KUO3 (space group Pm-3m) by HSE06 hybrid DFT -> calculated HOMO-LUMO gap 3.448 eV, largest single-site spin moment (m_max) 1.067 Bohr magnetons; vs lab value: ordered moment = 0.2 μB (for U, roughly, at a low temperature, by neutron diffraction, on a powder)